Calculations on cubic MnRuPdAl in No. 216 with DFT-HSE06 (remark: not the ground state; without LO-TO splitting) yield a highest-frequency Γ mode without LO–TO splitting of 283 cm-1.
With DFT-PBEsol, we obtain for tetragonal ScZrP2 in No. 141 (remark: without LO-TO splitting) a highest-frequency Γ mode without LO–TO splitting of 351 cm-1.
With DFT-PBEsol, we obtain for hexagonal TiCd2 in No. 191 (remark: without LO-TO splitting) a highest-frequency Γ mode without LO–TO splitting of 187 cm-1.
Calculations on rhombohedral Ba2PdCu in No. 160 with DFT-r2SCAN (remark: without LO-TO splitting) yield a highest-frequency Γ mode without LO–TO splitting of 153 cm-1.
Calculations on orthorhombic CsAu2PSe4 in No. 23 (at 1.5 GPa) with SOGGA (remark: without LO-TO splitting) yield a highest-frequency Γ mode without LO–TO splitting of 427 cm-1.
With DFT-r2SCAN, we obtain for K2WO4 in Fd-3m (remark: without LO-TO splitting) a highest-frequency Γ mode without LO–TO splitting of 934 cm-1. When K2WO4 (C2/m) is measured, the highest zone-centre phonon is 927 cm⁻¹ (powder, Raman spectroscopy).
With DFT-r2SCAN, we obtain for cubic Ba2InPO6 in No. 225 (biaxial ε∥ = +1.5%, (001) plane) (remark: without LO-TO splitting) a highest-frequency Γ mode without LO–TO splitting of 726 cm-1.
With DFT-HSE06, we obtain for monoclinic NaGaAs in No. 12 (remark: without LO-TO splitting) a highest-frequency Γ mode without LO–TO splitting of 266 cm-1.
With DFT-r2SCAN, we obtain for monoclinic MgPbHgSnTe4 in No. 10 (remark: doubtful: differences from other cells or methods may come from unequal k-meshes, smearings or other settings; without LO-TO splitting) a highest-frequency Γ mode without LO–TO splitting of 174 cm-1.
Calculations on hexagonal ScTiRh in No. 189 with DFT-PBEsol (remark: without LO-TO splitting) yield a highest-frequency Γ mode without LO–TO splitting of 294 cm-1.
Calculations on trigonal Ni2In3 in No. 164 (biaxial ε∥ = +2%, (11-20) plane) with DFT-PBEsol (remark: without LO-TO splitting) yield a highest-frequency Γ mode without LO–TO splitting of 202 cm-1.
Calculations on Mg3GeN in Pm-3m with DFT-PBEsol (remark: without LO-TO splitting) yield a highest-frequency Γ mode without LO–TO splitting of 519 cm-1.
Calculations on tetragonal ordered Ga0.2Al0.8P in No. 119 with DFT-r2SCAN (remark: without LO-TO splitting) yield a highest-frequency Γ mode without LO–TO splitting of 486 cm-1.
Calculations on BeAg2SiTe4 in I-42m with DFT-PBEsol (remark: without LO-TO splitting) yield a highest-frequency Γ mode without LO–TO splitting of 454 cm-1.
With MACE-MPA-0 (machine-learned potential), we obtain for trigonal Ge4PbC3 in No. 156 (remark: without LO-TO splitting) a highest-frequency Γ mode without LO–TO splitting of 617 cm-1.
With DFT-PBEsol, we obtain for orthorhombic Zr3In in No. 47 (remark: without LO-TO splitting) a highest-frequency Γ mode without LO–TO splitting of 190 cm-1.